First-principles data

We ran r²SCAN on ZrLu3S4 [#221] and found that its energy of formation is -1.96 eV per atom.
When cubic AlLaO3 [#221] (+1% biaxial strain in the (001) plane) is calculated with LAK, the calculated smallest direct gap is 4.125 eV. In the lab, unstrained AlLaO3 (R-3c) shows a band gap of 5.6 eV (single crystal, optical measurement).
We ran LDA on a freestanding sheet of SnS and found that its hole mass (harmonic mean over directions) is 0.145 m_e and its mean in-plane Young's modulus of the sheet is 36.96 N/m.
When Na2NiCl4 [I41/amd] (spins ferromagnetic) is calculated with GGA-PBE, the net moment is 0.29 μB per atom.